Simulation summary

Experiment gives LiNbO3 (R3c) an electron affinity of 1.5 eV. With r2SCAN meta-GGA, we obtain for the (001) surface of LiNbO3 (C2/c) (14.7 Å film) an E_vac − E_CBM of 3.28 eV.

Experimentally, GaP (F-43m) has an electron affinity of 3.8 eV. Calculations on the (10-10) surface of wurtzite GaP (P63mc) (13.4 Å film) with HSE06@PBE yield an E_vac − E_CBM of 3.56 eV.

With DFT (PBE), we obtain for the (11-20) facet of Cd2HgSeTe2 (P3m1) (slab thickness = 4.5 Å) an E_vac − E_CBM of 3.60 eV.

Calculations on a two-dimensional structure of ordered In0.5Ga0.5S (P-3m1) (2 monolayers) with r2SCAN+D4 yield an E_vac − E_CBM of 4.14 eV.

Calculations on the (11-20) facet of 2H delafossite copper gallium oxide (slab thickness = 4.5 Å) with PBE+D3(BJ) yield an E_vac − E_CBM of 4.11 eV.

With PBE+D3(BJ), we obtain for the (0001) facet of α-quartz germanium oxide (P3121) (slab thickness = 7.7 Å) an E_vac − E_CBM of 5.70 eV.

Calculations on Sb_P in a sheet of phosphorus (5.56% Sb doping) with DFT-LDA (remark: doubtful) yield an E_vac − E_CBM of 4.78 eV.

Calculations on the (100) surface of KAg2AsO4 (I-42m) (14.7 Å film) with r2SCAN+D4 yield an E_vac − E_CBM of 4.55 eV.

Calculations on a two-dimensional structure of ZrSnS4 (P2/m) (1-layer-thick film) with optB86b-vdW yield an E_vac − E_CBM of 6.40 eV.

Calculations on the (11-20) facet of rhombohedral sodium niobium oxide (R3c) (slab thickness = 5.5 Å) with DFT (PBE) yield an E_vac − E_CBM of 2.44 eV.

Calculations on a two-dimensional structure of Bi3SbTe6 (Cm) (2 monolayers) with PBE+D4 (remark: doubtful) yield an E_vac − E_CBM of 4.43 eV.

With PBEsol+D3, we obtain for the (010) surface of orthorhombic CsPbBr3 (Pnma) (9.3 Å film) an E_vac − E_CBM of 2.70 eV.

With DFT-LDA, we obtain for a two-dimensional structure of indium monosulfide (C2/m) (3 monolayers) an E_vac − E_CBM of 4.29 eV.

With WC, we obtain for the (001) facet of rocksalt magnesium sulphide (slab thickness = 12.9 Å) an E_vac − E_CBM of 2.73 eV.

With r2SCAN meta-GGA, we obtain for the (11-20) facet of La2ScAlO6 (R-3) (slab thickness = 5.6 Å) an E_vac − E_CBM of 1.76 eV.

In experiments on CaTe (Fm-3m), the electron affinity is 3.53 eV (temperature dependence of conductivity and thermionic emission). Calculations on the (110) surface of rock-salt CaTe (Fm-3m) (6.7 Å film) with revPBE yield an E_vac − E_CBM of 2.76 eV.

With PBEsol+D3, we obtain for the (100) facet of beta-NaFeO2-type magnesium silicon nitride (slab thickness = 10.6 Å) an E_vac − E_CBM of 2.42 eV.

With DFT (PBEsol), we obtain for the (100) surface of CdZn2S2Se (I-4m2) (4.0 Å film) an E_vac − E_CBM of 3.57 eV.

Calculations on the (100) facet of ordered Mg0.2Hg0.6Zn0.2Te (Imm2) (slab thickness = 9.1 Å) with r2SCAN meta-GGA yield an E_vac − E_CBM of 3.98 eV.

With LDA+U, we obtain for the (11-20) surface of ZnGeN2 (R3m) (9.7 Å film) an E_vac − E_CBM of 5.45 eV.

In experiments on Al2O3 (amorphous), the electron affinity is 3 eV. Calculations on the (100) facet of theta-aluminium oxide (slab thickness = 5.8 Å) with MS2 yield an E_vac − E_CBM of 2.36 eV.

Measurements on SnS (Pnma) find an electron affinity of 3.65 eV (single crystal, 300 K, XPS and IPES). Calculations on the (010) facet of tin(II) sulfide (Pnma) (slab thickness = 4.0 Å) with DFT (PBEsol) yield an E_vac − E_CBM of 3.97 eV.

Calculations on the (110) facet of Pb6S5Se (P2/m) (slab thickness = 11.1 Å) with BLYP yield an E_vac − E_CBM of 3.59 eV.

Calculations on the (11-20) surface of CdSiCTe (R3m) (7.8 Å film) with DFT-LDA yield an E_vac − E_CBM of 4.67 eV.

Calculations on the (010) facet of Na2CdCl4 (Pbam) (slab thickness = 5.9 Å) with DFT (PBE) yield an E_vac − E_CBM of 2.94 eV.

Calculations on the (11-20) surface of Mg2Hg2S3Se (R3m) (10.5 Å film) with r2SCAN meta-GGA yield an E_vac − E_CBM of 4.36 eV.

With DFT (PBEsol), we obtain for the (010) surface of In3GaN4 (Cm) (8.6 Å film) an E_vac − E_CBM of 4.90 eV.

With r2SCAN meta-GGA, we obtain for the (100) facet of ordered In0.6Ga0.4As (Imm2) (slab thickness = 4.2 Å) an E_vac − E_CBM of 3.57 eV.

Calculations on a two-dimensional structure of In3Al2GaSe3Te3 with DFT (PBEsol) (remark: doubtful) yield an E_vac − E_CBM of 4.36 eV.

Calculations on the (11-20) facet of ordered Ga0.5Al0.5P0.5Sb0.5 (P3m1) (slab thickness = 8.3 Å) with revPBE yield an E_vac − E_CBM of 3.75 eV.

With DFT (PBE), we obtain for the (11-20) surface of Ge5SiC2 (P3m1) (9.0 Å film) an E_vac − E_CBM of 4.33 eV.

When GaN (wurtzite, P63mc) is measured, the electron affinity is 4.1 eV (298 K). With HSE06@PBE, we obtain for the (110) facet of zincblende gallium(III) nitride (F-43m) (slab thickness = 14.6 Å) an E_vac − E_CBM of 3.83 eV.